Formula	Symmetry	System	measured	Functional	Remark	Volume [Å³/atom]
tetragonal YCoFeGe2	I-4m2	-	-	DFT-r2SCAN	-	16
cubic MgY3C	Pm-3m	-	-	DFT-r2SCAN	-	25
cubic SrF2	-	-	volume = 15.54 Å³/atom (diffraction)	DFT-r2SCAN	-	16
monoclinic ZrTiTe4	C2/m	-	-	rev-vdW-DF2	-	28
hexagonal WNbSe4	P-6m2	-	-	rev-vdW-DF2	-	21
hexagonal Ti2SeS	P-6m2	1/1 superlattice	-	GFN1-xTB (tight binding)	-	17
hexagonal Cu3Sn	P6_3/mmc	-	Cu3Sn (Cmcm): volume = 14.28 Å³/atom (293 K, diffraction)	SevenNet-0 (machine-learned potential)	-	14
monoclinic Mg2TiGeO6	C2/m	1/1 superlattice	-	SevenNet-0 (machine-learned potential)	-	10
monoclinic CsKCAs2	C2/m	4/4 superlattice	-	DFT-HSE06	-	37
cubic NbCu2	Fd-3m	-	-	SevenNet-l3i5 (machine-learned potential)	-	14
monoclinic K2Au4AsP	Pc	2/2 superlattice	-	PET-OMat-S (machine-learned potential)	doubtful: it relaxed to a cell whose proportions differ from the given one's by over 8%	33
orthorhombic NbWC2	Pmm2	3/3 superlattice	-	PET-OMat-S (machine-learned potential)	-	11
rhombohedral HgCdSTe	R3m	-	-	vdW-DF3-opt2	-	31